PET-OMat-S (machine-learned potential) predicts that Cs2MnFeS4 (Imm2) ((001) in-plane biaxial strain of -3%) (remark: not the ground state) has a volume of 28.0 Å³ per atom. PBE gives W2MoSi6 (C222) ((100) in-plane biaxial strain of +1.6%) a maximum first-shell Mo–neighbour separation r_max of 2.743 Å and a strain component in the direction normal to (100) of -0.772 %. PBE predicts that titanium orthosilicate (TiSiO4) (Fmmm) has a hole eff. mass (directional harmonic avg.) of 1.536 m_0. PET-OMat-S (machine-learned potential) predicts that CdCu3O4 (Pm) (+3.6% biaxial strain in the (001) plane, other dimensions held) has an elastic strain energy of 20.93 meV/atom and an average in-plane normal stress (+ tensile, − compressive) of 6.965 GPa. SevenNet-l3i5 (machine-learned potential) gives ZrWAlC (P3m1) (P3m1 ordered phase, 33% dissimilar pairs) a compression modulus of 134 GPa. PBE predicts that Al5PAs3Sb (Imm2) ((001) in-plane biaxial strain of +1.2%) has a volume of 24.5 Å³ per atom. GFN1-xTB (tight binding) predicts that 4H-SiC (P63mc) (+1% uniaxial strain along [11-20]) has a minimum optical phonon frequency ω_min at the Γ point (imaginary modes negative) of 168.2 1/cm. PBE predicts that HfNiP (Pnma) has a highest spin moment of any atom of 0.000 μB. r2SCAN gives tantalum(V) nitride (Ta3N5) (Imm2) ((001) in-plane biaxial strain of -1.5%) a volume of 11.3 Å³ per atom. As measured, unstrained Ta3N5 (Cmcm) has a volume of 12.82 Å³/atom (diffraction). PET-OMat-S (machine-learned potential) gives K2CuFeH6 (P4/mmm) an E_f of 0.02 eV per atom. PET-OMat-S (machine-learned potential) predicts that TiZr2Al (Fm-3m) (remark: not the ground state) has an E_f of -0.15 eV per atom. PBE predicts that a sheet of VSnS4 (+1% uniaxial strain in its plane, at right angles to a shortest lattice vector) has an electronic density of states near the Fermi level (within about 0.2 eV) of 0.429 states/eV per atom, a spin polarization near E_F of 61.11 % and a highest spin moment of any atom of 0.731 μB. SevenNet-0 (machine-learned potential) gives LaScSi2O7 (C2) a volume of 13.1 Å³ per atom. PBEsol predicts that GeSi9 (Imm2) has a theoretical bandgap energy of 0.40 eV. PET-OMat-S+D3(BJ) (machine-learned potential) gives BiSbSe3 (Cm) an E_f of -0.28 eV per atom. LDA predicts that scandium aluminate (ScAlO3) (Cm) (-2.4% [100] uniaxial strain, lateral dimensions fixed) (remark: doubtful: the differences between the cells may be largely numerical noise or rounding) has a CBM effective mass of 1.59 m_0. PBEsol predicts that a 2D sheet of boron arsenide (BAs) has a theoretical minimum direct energy gap of 0.763 eV. LDA (VWN) predicts that C14 Laves phase ZrRu2 (at 4.5 GPa) has a theoretical bandgap energy of 0.00 eV. In the lab, ZrRu2 (C14, P63/mmc) at ambient pressure shows a band gap of 0 eV (a metal, no gap). r2SCAN gives MgZn4O5 (C2/m) ((001) in-plane biaxial strain of -0.5%) a maximum first-shell Zn–neighbour separation r_max of 2.152 Å and a strain component in the direction normal to (001) of 0.489 %. GFN1-xTB (tight binding) gives WSSe (Cm) ((100) in-plane biaxial strain of -1.6%) a theoretical minimum direct energy gap of 1.644 eV. Experimentally, WSSe (alloy, P63/mmc) has an optical gap of 1.77 eV (1 layer, micro-photoluminescence peak). PBE+D3(BJ) predicts that NbWS4 (P-6m2) (+3.38% shear strain between [1-100] and [11-20]) has an electronic density of states near the Fermi level (within about 0.2 eV) of 0.421 states/eV per atom, an elastic strain energy of 5.022 meV/atom and a shear stress σ_s of 2.616 GPa. PBE gives Zr3ScN (Cmcm) an electronic density of states near the Fermi level (within about 0.2 eV) of 0.654 states/eV per atom. PBE predicts that SnSeO5 (Pnma) has a density ρ of 3.881 g/cm3, an average nearest-neighbor distance of 1.734 Å, a unit-cell parameter a of 12.02 Å, a cell parameter along the b axis of 5.607 Å, a length of lattice vector c of 7.049 Å and a mean Se-site bond distance (CN = 4) of 1.664 Å. PET-OMAD-S (machine-learned potential) predicts that CaCu5-type SrCu5 ((0001) in-plane biaxial strain of -3%) has an elastic strain energy of 12.74 meV/atom and an average in-plane normal stress (+ tensile, − compressive) of -4.583 GPa.